DFT results

We ran DFT (PBEsol) on Rb4RuO4 (space group C2/m) and found that its volume is 20.8 Å³/atom.
When Sc4SnPTe2 (space group P2/m) is calculated with DFT (r2SCAN), the volume is 23.9 Å³/atom.
When calcium selenide (CaSe2) (space group Pnnm) is calculated with DFT-LDA, the volume is 27.2 Å³/atom.
We ran hybrid DFT (HSE06) on GeSnC (space group Ima2) and found that its volume is 18.0 Å³/atom.
We ran DFT (PBEsol) on Y2Sc2InN5 (space group C2/m) and found that its volume is 12.7 Å³/atom.
We ran DFT-LDA on NiAs-type MgTe (+3% biaxial strain parallel to (0001)) and found that its volume is 26.6 Å³/atom. As measured, unstrained MgTe (P63mc) has a volume of 32.42 Å³/atom (diffraction).
We ran PET-MAD-S 1.6 (machine-learned potential) on nickel indium tin sulfide (Ni3InSnS2) (space group R-3m) (+0.75% biaxial strain parallel to (0001)) and found that its volume is 16.3 Å³/atom.
When intermetallic MgTaRu2 (space group Fm-3m) is calculated with hybrid DFT (HSE06), the volume is 14.9 Å³/atom.